DFT results

Compound  Space group  measured  Method  Result
NiCuKF6  R-3m  -  r2SCAN+U  max. atomic moment 1.59 μ_B; saturation magnetization 0.00 T
Al4Hf2C5  R-3m  -  DFT (PBE)  V/N 11.9 Å³/atom
CuB5Se4  I-4  -  r2SCAN meta-GGA  E_f 0.08 eV/atom
Cr3GaSe6  P31m  -  DFT (PBE)  ρ_calc 4.97 g/cm³; energy above the convex hull of competing phases 92 meV per atom; cohesive energy Ec 3.53 eV/atom; total density of states (TDOS) at EF 0.20 per eV per atom
Na2TeI6  R-3  -  r2SCAN+rVV10  E_f -0.73 eV/atom
CeNi4Hg  F-43m  -  r2SCAN meta-GGA  ρ_calc 11.05 g/cm³; energy above the convex hull of competing phases 0 meV per atom; cohesive energy Ec 4.14 eV/atom; total density of states (TDOS) at EF 0.40 per eV per atom
Be4CaBaN4  I422  -  r2SCAN+rVV10  ρ_calc 3.69 g/cm³; energy above the convex hull of competing phases 61 meV per atom; cohesive energy Ec 5.11 eV/atom
CuAg2Tl3Te3  P-62m  -  r2SCAN+rVV10  magnetization M 0.00 Bohr magnetons per atom
fergusonite YNbO4  C2/c  density 5.57 g/cm³ (β-fergusonite, calculated from cell)  r2SCAN+rVV10  ρ_calc 5.58 g/cm³; energy above the convex hull of competing phases -118 meV per atom; cohesive energy Ec 7.27 eV/atom
Pd3Co  Pm-3m  -  r2SCAN meta-GGA  ρ_calc 11.03 g/cm³; cohesive energy Ec 4.25 eV/atom; total density of states (TDOS) at EF 0.844 per eV per atom
SnRhFe  F-43m  -  DFT (PBE)  ρ_calc 8.31 g/cm³; energy above the convex hull of competing phases 236 meV per atom; cohesive energy Ec 4.67 eV/atom; total density of states (TDOS) at EF 0.26 per eV per atom
lanthanum orthoborate  P2_12_12_1  -  DFT (PBE)  E_f -3.01 eV/atom
OsZrP  Pnma  -  r2SCAN meta-GGA  ρ_calc 11.25 g/cm³; energy above the convex hull of competing phases 11 meV per atom; cohesive energy Ec 6.76 eV/atom; total density of states (TDOS) at EF 0.53 per eV per atom
WMoTe4  Pmn21  -  r2SCAN meta-GGA  ρ_calc 7.90 g/cm³; energy above the convex hull of competing phases 5 meV per atom; total density of states (TDOS) at EF 0.129 per eV per atom
Cs2MnPF  P4/nmm  -  r2SCAN meta-GGA  V/N 27.6 Å³/atom
Au2Ca  Imma  volume 21.88 Å³/atom (diffraction)  DFT (PBE)  V/N 23.0 Å³/atom
cesium tetrafluoromanganate(II)  P2_1/m  -  DFT (PBE)  ρ_calc 3.59 g/cm³; energy above the convex hull of competing phases 51 meV per atom; cohesive energy Ec 3.96 eV/atom
double perovskite barium calcium tungsten oxide  Fm-3m  -  HSE06 hybrid DFT  E_f -2.85 eV/atom
GaNiFeTi  F-43m  -  r2SCAN meta-GGA  ρ_calc 7.71 g/cm³; cohesive energy Ec 4.62 eV/atom; total density of states (TDOS) at EF 0.426 per eV per atom
MgTa4H6  P-1  -  r2SCAN meta-GGA  magnetization M 0.00 Bohr magnetons per atom
LaAuAs2  Pnma  -  r2SCAN meta-GGA  computed Eg 0.00 eV
TlKS2  I4/mcm  -  HSEsol  computed Eg^dir 2.42 eV; ρ_calc 5.02 g/cm³; energy above the convex hull of competing phases 11 meV per atom
Sm5Ge3C  P6_3/mcm  -  the free ion's multiplets  effective magnetic moment of the free f ion at 300 K 1.6 μ_B
ReCrBaO6  P312  -  r2SCAN+U  V/N 14.7 Å³/atom